DFT results

We ran DFT-PBE on perovskite barium stannate and found that its volume is 14.7 Å³/atom. When it is measured, the volume is 13.87 Å³/atom (diffraction).